Computed values

formula & space group & system & expt. & theory & remark & result \\
\hline
rhombohedral ZrTl$_{2}$Br$_{6}$ & R-3, no. 148 & - & - & DFT-LDA & doubtful & hole mass (harmonic mean over directions) 0.748 m_e \\
monoclinic NbTaAu$_{2}$Ag$_{4}$Se$_{7}$S & Pm, no. 6 & - & - & DFT (PBEsol) & - & hole mass (harmonic mean over directions) 0.527 m_e; shear modulus (Hill average) 14.19 GPa; Young's modulus (Hill average) 36.65 GPa; highest zone-centre vibration of the computed cell 372.8 cm⁻¹; energy of mixing from Ag4Au2TaNbS8 and Ag4Au2TaNbSe8 in the P-4m2 structure -2.149 meV/atom; Poisson's ratio (Hill average) 0.292 \\
rhombohedral CaAsS$_{3}$ & R-3, no. 148 & - & - & rVV10 & - & hole mass (harmonic mean over directions) 1.662 m_e; shear modulus (Hill average) 14.97 GPa; Young's modulus (Hill average) 37.63 GPa; elastic constant C11 68.28 GPa; elastic constant C12 20.95 GPa; elastic constant C13 10.67 GPa \\
LuGe2TaO8 & I-4 & - & - & r2SCAN meta-GGA & doubtful & hole mass (harmonic mean over directions) 1.554 m_e \\
triclinic ZrRbKClI$_{3}$Br$_{2}$ & P1, no. 1 & - & - & DFT-LDA & doubtful & hole mass (harmonic mean over directions) 1.181 m_e \\
tetragonal Zn$_{5}$OSe$_{4}$ & I-4m2, no. 119 & - & - & DFT-LDA & - & hole mass (harmonic mean over directions) 0.211 m_e \\
triclinic Bi$_{2}$Zn$_{2}$MgCaN$_{6}$ & P1, no. 1 & - & - & r2SCAN meta-GGA & doubtful: the gap is so narrow that the bands may be inverted & hole mass (harmonic mean over directions) 0.664 m_e \\
trigonal ScYRb$_{2}$S$_{4}$ & P-3m1, no. 164 & - & - & optB86b-vdW & - & hole mass (harmonic mean over directions) 0.646 m_e \\
orthorhombic InAlNa$_{2}$H$_{8}$ & Amm2, no. 38 & - & - & DFT (PBEsol) & doubtful & hole mass (harmonic mean over directions) 1.256 m_e \\
rhombohedral In$_{3}$ScBN$_{5}$ & R3m, no. 160 & - & - & DFT-LDA & - & hole mass (harmonic mean over directions) 0.461 m_e \\
rhombohedral Bi$_{2}$Au$_{3}$K$_{2}$Cs & R-3m, no. 166 & - & - & DFT (PBEsol) & - & hole mass (harmonic mean over directions) 0.276 m_e; shear modulus (Hill average) 11.03 GPa; Young's modulus (Hill average) 28.10 GPa; elastic constant C11 32.59 GPa; elastic constant C12 13.87 GPa \\
CdHgZn6Te8 & P3m1 & - & - & DFT (PBEsol) & - & hole mass (harmonic mean over directions) 0.185 m_e; shear modulus (Hill average) 20.30 GPa; Young's modulus (Hill average) 53.26 GPa; elastic constant C11 74.98 GPa; elastic constant C12 34.86 GPa \\
TlNO3 & R3m & - & - & optB86b-vdW & doubtful: it relaxed to a cell whose proportions differ from the given one's by over 8% & hole mass (harmonic mean over directions) 3.527 m_e \\
tetragonal Mg$_{3}$BN$_{3}$ & P4/mmm, no. 123 & initial space group P4/mmm & - & AM05 & doubtful: the gap is so narrow that the bands may be inverted & hole mass (harmonic mean over directions) 1.032 m_e \\
tetragonal AuH$_{4}$WNS$_{4}$ & I-4, no. 82 & - & - & DFT-LDA & - & hole mass (harmonic mean over directions) 1.440 m_e \\
tetragonal Ga$_{2}$AgLiTe$_{4}$ & I-42m, no. 121 & - & - & r2SCAN+D3(BJ) & - & hole mass (harmonic mean over directions) 0.291 m_e \\
LaYLuF3Br6 & Cm & - & - & r2SCAN+D3(BJ) & doubtful & hole mass (harmonic mean over directions) 1.531 m_e \\
tetragonal Hg$_{2}$GeTe$_{4}$ & I-4, no. 82 & - & hole mass 0.21 m_e (polycrystal, 323 K, density-of-states mass from Seebeck and Hall data) & r2SCAN meta-GGA & - & hole mass (harmonic mean over directions) 0.144 m_e \\
rhombohedral SrAsH & R3m, no. 160 & - & - & rMGGAC & - & hole mass (harmonic mean over directions) 0.342 m_e \\
Ga4AlP2BiSb2 & Cm & - & - & r2SCAN meta-GGA & - & hole mass (harmonic mean over directions) 0.091 m_e; highest zone-centre vibration of the computed cell 405.8 cm⁻¹; energy of mixing from Ga4AlP2Sb3 and Ga4AlP2Bi3 in the Cm structure 3.819 meV/atom \\
triclinic Zn$_{3}$Mg$_{3}$S$_{2}$Te$_{4}$ & P1, no. 1 & - & - & HISS & - & hole mass (harmonic mean over directions) 0.597 m_e; shear modulus (Hill average) 21.24 GPa; Young's modulus (Hill average) 55.88 GPa; highest zone-centre vibration of the computed cell 355.3 cm⁻¹; energy of mixing from Zn3STe2 and Mg3STe2 in the Imm2 structure 33.68 meV/atom; Poisson's ratio (Hill average) 0.316 \\
trigonal FeLiO$_{6}$Cl & P312, no. 149 & - & - & r2SCAN meta-GGA & - & hole mass (harmonic mean over directions) 1.497 m_e; largest spin moment on one atom 1.663 μB \\
monoclinic NbScO$_{4}$ & C2/m, no. 12 & - & - & SCAN+rVV10 & doubtful & hole mass (harmonic mean over directions) 5.458 m_e \\
rhombohedral AuCa$_{2}$P & R3m, no. 160 & - & - & TASK & - & hole mass (harmonic mean over directions) 1.169 m_e \\
monoclinic BiSrSe$_{3}$ & C2/m, no. 12 & - & - & TASK & - & hole mass (harmonic mean over directions) 0.266 m_e \\
monoclinic CdV$_{2}$Cl$_{6}$ & C2/m, no. 12 & - & - & DFT (PBEsol) & not the ground state; doubtful & hole mass (harmonic mean over directions) 5.140 m_e \\
tetragonal Rb$_{2}$PoCl$_{6}$ & I4/m, no. 87 & - & - & SG4 & doubtful & hole mass (harmonic mean over directions) 3.807 m_e \\
cubic IrHfLiGe & F-43m, no. 216 & - & - & DFT (PBEsol) & - & hole mass (harmonic mean over directions) 0.624 m_e; shear modulus (Hill average) 74.91 GPa; Young's modulus (Hill average) 195.3 GPa; elastic constant C11 223.9 GPa; elastic constant C12 136.5 GPa \\
monoclinic W$_{2}$ZrO$_{8}$ & C2/m, no. 12 & - & - & rVV10 & doubtful & hole mass (harmonic mean over directions) 2.894 m_e \\
TiRuAl2 & F-43m & - & - & GLLB-SC & - & hole mass (harmonic mean over directions) 0.630 m_e \\
In2SiGeO7 & Imma & - & - & r2SCAN meta-GGA & doubtful & hole mass (harmonic mean over directions) 4.416 m_e \\
monoclinic Ga$_{2}$Sc$_{2}$InYN$_{6}$ & Cm, no. 8 & - & - & r2SCAN meta-GGA & - & hole mass (harmonic mean over directions) 1.541 m_e \\